Simulation summary

Crystal & Symmetry & System & Functional & Remark & Mean atomic volume [Å3/atom] & experiment \\
\hline
In3O4 & Fd-3m, no. 227 & - & r²SCAN & - & 14.2 & - \\
ZrSn2PtSe8 & C2/m & - & r²SCAN & - & 26.2 & - \\
Sb2SSeTe & R3m, no. 160 & (0001) plane strained biaxially by -0.75% & PBE+D3(BJ) & - & 26.6 & - \\
HfPtS4 & P2/m & -1.5% biaxial strain in the (100) plane & CHGNet 0.3.0+D3(BJ) (machine-learned potential) & doubtful: it relaxed to a cell whose proportions differ from the given one's by over 8% & 18.8 & - \\
Pb2GeSi5 & Cmm2 & - & PET-OMat-S (machine-learned potential) & - & 25.5 & - \\
TaMoN2 & P3m1, no. 156 & - & PBE & - & 12.7 & - \\
PbS & Cmcm, no. 63 & - & rev-vdW-DF2 & - & 26.0 & PbS (Fm-3m): volume 26.06 Å³/atom (250 K, diffraction) \\
SbFeO3 & R3m, no. 160 & - & MACE-MPA-0 (machine-learned potential) & not the ground state & 14.0 & - \\
LiNiOS & R3m, no. 160 & at 8 gigapascals & PBE & - & 10.6 & - \\
ordered Hf0.25Ti0.75Si & Pm, no. 6 & (001) plane strained biaxially by -2% & PBEsol & - & 14.8 & - \\
zinc-blende MgSe & - & - & r²SCAN & - & 26.2 & - \\
Hf4Zr3C3N4 & I4mm & +1% uniaxial strain along [100] & PET-MAD-S 1.6 (machine-learned potential) & - & 12.3 & - \\